First-principles data

crystal; space group; functional; result; experiment
gallium aluminum oxide Ga3AlO6; Cm; r²SCAN; calculated energy gap 3.5 eV; Al0.5Ga1.5O3 (alloy, monoclinic beta, C2/m): band gap = 5.15 eV (film, XPS energy loss onset)
ZnGa4Se5; P-3m1; HSE06+D3; ΔHf -0.7 eV atom⁻¹; -